1. Nb3Ta3PtAl (space group R3), on the lattice of Nb3Mo3PtAl: PBEsol near-Fermi-level density of states (DOS, window half-width ≈ 0.2 eV) 1.262 states/eV per atom
2. Li4V3SbO8 (space group C2/m): PBE+U maximum spin magnetic moment on a single atom 1.940 μ_B
3. InAl2AsBi2 (space group Cm), on the lattice of InAl2AsSb2: PET-MAD-S 1.6 (machine-learned potential) lowest zone-center optical phonon frequency (negative if imaginary) 36.42 cm^-1
4. gold (space group Fm-3m, cubic): PBE mean atomic volume 18.3 Å³/atom; vs observed: volume 16.88 Å³/atom (293 K, diffraction)
5. In4As3Sb (space group Cm): PBEsol density 5.614 g/cm^3, average nearest-neighbour interatomic distance 2.661 Å, cell length a 16.25 Å, length of lattice vector b 4.377 Å, c-axis lattice parameter 7.572 Å, lattice parameter β (conventional cell) 117.7 °
6. fluorite HfH2 (space group Fm-3m): PBEsol mean atomic volume 8.5 Å³/atom; vs observed: HfH2 (I4/mmm): volume 8.77 Å³/atom (diffraction)
7. GeSiN2O (space group P21): HSE06@PBE calculated energy gap 5.16 eV
8. TaSnSe4 (space group P2/m, monoclinic): rev-vdW-DF2 density 6.819 g/cm^3, average nearest-neighbour interatomic distance 2.631 Å, cell length a 5.999 Å, length of lattice vector b 3.658 Å, c-axis lattice parameter 6.832 Å, lattice parameter β (conventional cell) 91.40 °
9. ordered Sc0.25Ga0.75N (space group P-6m2, hexagonal), at 3 GPa: PBE cell length a 3.463 Å, c-axis lattice parameter 9.029 Å, density 5.493 g/cm^3, average nearest-neighbour interatomic distance 1.999 Å, distance from nitrogen to the closest atom in its first coordination shell 1.999 Å, largest N–ligand distance in the first coordination shell 2.308 Å
10. Ga2NAs (space group P-4m2), on the lattice of Ga2NP: PBEsol Hill-averaged shear modulus GH 36.81 GPa, E_VRH 101.5 GPa, C11 165.0 GPa, C12 142.2 GPa, C13 115.3 GPa, C33 178.3 GPa
11. antiperovskite Mn3PdN (space group Pm-3m, cubic): PBE (remark: not the ground state) near-Fermi-level density of states (DOS, window half-width ≈ 0.2 eV) 0.712 states/eV per atom, electron spin polarization in an energy window around EF 30.83 %, Hill-averaged shear modulus GH 70.93 GPa, E_VRH 184.5 GPa, C11 240.8 GPa, C12 110.6 GPa
12. PbGe2SnTe5 (space group P3m1), +3% biaxial strain in the (0001) plane, other dimensions held: rev-vdW-DF2 average nearest-neighbour interatomic distance 3.005 Å, distance from lead to the closest atom in its first coordination shell 3.065 Å, largest Pb–ligand distance in the first coordination shell 3.065 Å
13. BaCaFeH6 (space group F-43m, cubic): GW (G0W0@PBE) calculated min. direct gap 2.304 eV
14. Lu2Si3N4O3 (space group P-42_1m, tetragonal): r2SCAN θD from elastic constants 581.0 K
15. aluminum nitride (space group F-43m, cubic): PBEsol density 3.247 g/cm^3, average nearest-neighbour interatomic distance 1.895 Å, cell length a 4.377 Å, average distance from the N site to its 4 nearest neighbors 1.895 Å; vs observed: a = 4.38 Å (zincblende, 298 K); AlN (P63mc): density 3.3 g/cm³ (ceramic, 99% purity)
16. InAl2GaSe6, nanosheet, +2.4% biaxial strain in its plane: optB88-vdW (remark: doubtful) ionization energy 6.16 eV
17. PbCdS2 (space group P3m1, trigonal): MACE-MPA-0 (machine-learned potential) mean atomic volume 30.8 Å³/atom
18. Pt3NiSi4 (space group P2_1/m, monoclinic): PBEsol E_form -0.70 eV/atom
19. Li2RhScO4 (space group P-3m1, trigonal): SevenNet-0+D3(BJ) (machine-learned potential) mean atomic volume 12.3 Å³/atom
20. TaWC (space group C2/m), -2.4% biaxial strain in the (001) plane: PBE mean atomic volume 12.8 Å³/atom
21. Ga4SbP3As2 (space group Cm, monoclinic): GFN1-xTB (tight binding) mean atomic volume 23.8 Å³/atom
22. WMo6CrN8 (space group Pm), +2% biaxial strain in the (001) plane: LDA largest N–ligand distance in the first coordination shell 2.219 Å, perpendicular strain ε⊥ along the (001) normal -1.085 %
23. cobalt monoboride (space group Pnma, orthorhombic), -2.4% uniaxial strain along [100]: SevenNet-l3i5 (machine-learned potential) energy relative to the unstrained structure 3.290 meV per atom, uniaxial stress (tension positive) -5.690 GPa
24. Au3Li (space group Pm-3m, cubic): PBEsol average Fermi velocity 8.178 10⁵ m/s, Hill-averaged shear modulus GH 34.57 GPa, E_VRH 95.18 GPa, C11 158.0 GPa, C12 113.5 GPa, C44 46.44 GPa
25. ZrTaSiGe (space group Pmn2_1, orthorhombic): PET-OMat-S (machine-learned potential) incompressibility 102 GPa
26. Sr2SbNbO6 (space group Pmm2, orthorhombic): rev-vdW-DF2 E_form -2.60 eV/atom
27. chromium(III) oxychloride, nanosheet: PBE net magnetization 1.00 μB/atom
28. GeSi5C6 (space group P31m, trigonal), +1% biaxial strain in the (10-10) plane, other dimensions held: HSE06 calculated energy gap 3.22 eV
29. PbGe2SiO8 (space group P3m1, trigonal): HSE06@PBE calculated min. direct gap 3.124 eV
30. 4H-SiC (space group P63mc): GFN1-xTB (tight binding) ΔE relative to R-3m -588.1 meV per atom
31. HfPtS4 (space group P2/m, monoclinic), +1.6% uniaxial strain along [001]: PBE+D3(BJ) hole eff. mass (directional harmonic avg.) 0.638 m_0, energy relative to the unstrained structure 1.270 meV per atom, uniaxial stress (tension positive) 1.392 GPa
32. ordered Ta0.25Nb0.75C (space group Pmmm, orthorhombic), -1.5% uniaxial strain along [001]: r2SCAN cell length a 3.184 Å, length of lattice vector b 4.489 Å, c-axis lattice parameter 6.238 Å, density 9.457 g/cm^3, average nearest-neighbour interatomic distance 2.222 Å, distance from niobium to the closest atom in its first coordination shell 2.216 Å